DFT results

1. NbSiC2 (P63mc): DFT (PBEsol) volume 12.1 Å³ per atom
2. HfTi3O8 (C2/m), +1.5% biaxial strain in the (100) plane: GFN1-xTB (tight binding) volume 9.8 Å³ per atom
3. monoclinic V2MnO6 (C2/m), at p = 4 GPa: DFT-LDA volume 10.0 Å³ per atom
4. rhombohedral ordered ZnS0.75Se0.25 (R-3m), at p = 1.5 GPa: DFT (PBE) volume 17.0 Å³ per atom
5. tetragonal GaYN2 (P-4m2): DFT (PBE) volume 15.0 Å³ per atom
6. orthorhombic Ta2NbHf2C5 (Imm2): PET-OMAD-S (machine-learned potential) volume 11.4 Å³ per atom
7. monoclinic ordered SnS1.25Se0.75 (Cm), -1.6% uniaxial deformation along [100]: DFT (PBEsol) volume 24.2 Å³ per atom
8. zinc-blende GaP (F-43m): DFT (PBE) volume 21.3 Å³ per atom; vs measured: volume 20.24 Å³/atom (diffraction)